LDA gives the (010) surface of MnFe3 (C2/m) (6.0 Å film) (remark: doubtful) an average nearest-neighbor distance of 2.273 Å, a slab thickness between the outermost nuclei of 4.524 Å and a shortest interatomic distance d_min of 2.241 Å. PBE+D3 gives Sn substituting for Al (next to 1 As and 3 Sb) in Al3Sb2As (P3m1) (1 in 12) a calculated widest band gap in the vicinity of the Fermi level of 0.431 eV and a calculated HOMO-LUMO gap of 0.000 eV. Measurements on AlN (P63mc) find an ionisation energy of 9.5 eV (air-exposed epitaxial film, unchanged after sputter and anneal, synchrotron ARUPS). HSE06@PBE gives the (1 1 0) surface of 3C-AlN (film thickness 9.3 Å) an E_vac − E_VBM of 6.6 eV. PBE+D3(BJ) gives a neutral missing Cd atom in trigonal ordered Cd₀.₅Mg₀.₅S (No. 156) (vs. pure elements, 36 atoms/cell) (remark: doubtful: it includes the strain energy of another functional's geometry) a formation energy of 4.4 eV. As measured, C (Fd-3m) has a volume of 5.67 Å³/atom (313 K, diffraction). r²SCAN+rVV10 gives C (R-3m) a volume of 9 A^3/atom. SevenNet-0 (machine-learned potential) predicts that zinc blende Sn₀.₅Ge₀.₅ has a volume of 30 A^3/atom. LDA gives tetragonal Co₉S₈ (No. 139) a density of states within about 0.4 eV of the Fermi energy of 0.445 states/eV per atom. PBEsol predicts that the (1 1 0) surface of cubic BeFeNiSi (No. 216) (film thickness 9.5 Å) (remark: doubtful) has an average nearest-neighbor distance of 2.280 Å, a slab thickness between the outermost nuclei of 7.740 Å and a shortest interatomic distance d_min of 2.235 Å.